## HfTiO4 (P2/c), (001) surface, 10.2 Å film
HSE06 results
valence band maximum below the vacuum level: 7.08 eV

## famatinite-type Cu3AsSe4, Zn_Cu (site 2 of 2), 8.33% Zn
PBE+D3 results
density of states within about 0.4 eV of the Fermi energy: 0.417 states/eV per atom

## LiMnO2 (P2/c), Sn substituting for Mn, 1 in 8
revPBE results
remark: doubtful: the moment doesn't fit the electron count, so bands are partly filled on this k-mesh
total spin magnetic moment of the cell: 3.536 μB
largest atomic spin magnetic moment: 3.677 μB

## AlIn3P4 (P-43m)
r2SCAN results
ρ: 4.236 g cm⁻³
average distance from each atom to its closest neighbor: 2.451 Å
unit cell dimension a: 5.791 Å
average nearest-neighbor distance around Al (CN = 4): 2.392 Å
average nearest-neighbor distance around In (CN = 4): 2.548 Å

## romarchite (stannous oxide), nanosheet, 4 layers
PBE+D3(BJ) results
calculated min. direct gap: 1.818 eV
experiment: bulk SnO (P4/nmm): smallest direct gap 2.27 eV

## In2NiCo (P4/mmm)
r2SCAN results
calculated electronic band gap: 0.00 eV

## InGa2Al2Sb5 (R3m), (11-20) surface, 8.9 Å film
PBE+D4 results
valence band maximum below the vacuum level: 4.69 eV

## In4AsP3 (P-43m)
PBE+D3(BJ) results
formation energy from the elements: -0.19 eV atom⁻¹

## Ti3HfSi8 (Amm2), V_Si[0] (next to 2 Hf, 4 Si and 2 Ti), 36-atom cell, from the pure elements
PET-OMat-S (machine-learned potential) results
defect formation enthalpy ΔH_f: 1.38 eV

## ZnCd (P-6m2)
PBE results
density of states within about 0.2 eV of the Fermi energy: 0.313 states/eV per atom
⟨v_F⟩: 12.00 10⁵ m/s

## K3Sb (P63/mmc)
MS2 results
calculated electronic band gap: 0.73 eV
experiment: band gap 1.1 eV (hexagonal, n-type photocathode)

## HgGeNAs (P3m1)
PET-OMat-S (machine-learned potential) results
cell volume per atom: 20.7 Å3/atom

## ZnCdSeTe (P3m1)
PBEsol results
unit cell dimension a: 4.282 Å
cell parameter along the c axis: 7.025 Å
ρ: 5.723 g cm⁻³
average distance from each atom to its closest neighbor: 2.536 Å
shortest interatomic contact: 2.444 Å

## fcc elemental silver(110), 8.6 Å film
LDA results
DOS(E_F): 0.335 states/eV per atom

## rhombohedral bismuth iodide, nanosheet, 3 layers
HSE06@PBE results
calculated electronic band gap: 3.06 eV
experiment: BiI3 (6-layer polytype, R-3): band gap 2.8 eV (film, 1 layer, scanning tunnelling spectroscopy)

## Mg3P2 (P-3m1), (11-20) surface, 6.2 Å film
PBE results
calculated min. direct gap: 0.689 eV
experiment: bulk Mg3P2 (Ia-3): band gap 1.6 eV (approximate value)

## ZnMgO2 (P-4m2), V_O[0], 32-atom cell
PBEsol results
mean outward NN displacement Δr around the defect: -0.100 Å
maximum host-atom displacement Δr_max: 0.238 Å

## ZnMgSi2N4 (Pc), V_Mg[0], 32-atom cell, from the pure elements
PET-OMat-S+D3(BJ) (machine-learned potential) results
defect formation enthalpy ΔH_f: 6.58 eV

## Mo (molybdenum) (Im-3m), (111) surface, 12.8 Å film
CHGNet 0.3.0 (machine-learned potential) results
surface energy per unit area: 2.40 J m⁻²
experiment: Mo (bcc, Im-3m): mean surface energy 2.2 J/m²

## Ca4SiI2Br2 (P-42m)
HSE06 results
remark: doubtful: it includes the strain energy of another functional's geometry
energy of mixing ΔE_mix (reference states: Ca4SiBr4 and Ca4SiI4, both in space group P-43m): 0.205 meV atom⁻¹

## Co2SbAsSe2(001) (P21), 5.8 Å film
PBEsol results
surface energy per unit area: 0.88 J m⁻²

## SiGe3O8 (C2)
PBEsol results
remark: doubtful: it includes the strain energy of another functional's geometry
formation energy from the elements: -1.83 eV atom⁻¹

## In5P3As2 (I-4m2)
SevenNet-0 (machine-learned potential) results
modulus of rigidity (Hill average): 24.55 GPa
E_VRH: 63.72 GPa
elastic constant C11: 89.99 GPa
elastic constant C12: 33.49 GPa
elastic constant C13: 38.43 GPa
elastic constant C33: 73.36 GPa

## Zr3TiN4 (P4/mmm), C substituting for N (next to 1 Ti and 5 Zr), 1 in 16
r2SCAN results
density of states within about 0.4 eV of the Fermi energy: 0.358 states/eV per atom

## SnSi5C6 (Pm), Al substituting for Si (site 1 of 5), 1 in 10
PBEsol results
substitutional energy: 1.50 eV

## Ge4H, sheet, with Cl for the outermost H
PBE results
electron affinity χ: 5.60 eV

## CdHgZnTe3 (Cm), (010) surface, 9.2 Å film
PBE results
electron affinity χ: 4.05 eV

## WMo3Se2Te6 (P-6m2)
WC results
calculated width of the largest electronic gap close to E_F: 0.362 eV
calculated HOMO-LUMO energy gap ΔE_HL: 0.362 eV

## Si4GeSn3 (R3m), Sn_Si[0] (site 4 of 4), 32-atom cell, from the pure elements
LDA results
remark: doubtful: it includes the strain energy of another functional's geometry
defect formation enthalpy ΔH_f: 0.04 eV

## Zr3RuW2Si3, (010) film, about 12 Å thick ({10-10} on the underlying hexagonal axes), with C for the outermost Si
HSE06 results
work function: 3.51 eV

## Pb3SiC2 (P3m1), nanosheet, 2 layers
LDA results
density of states within about 0.2 eV of the Fermi energy: 0.304 states/eV per atom

## Ta3CN2 (Amm2)
PBEsol results
density of states within about 0.2 eV of the Fermi energy: 0.221 states/eV per atom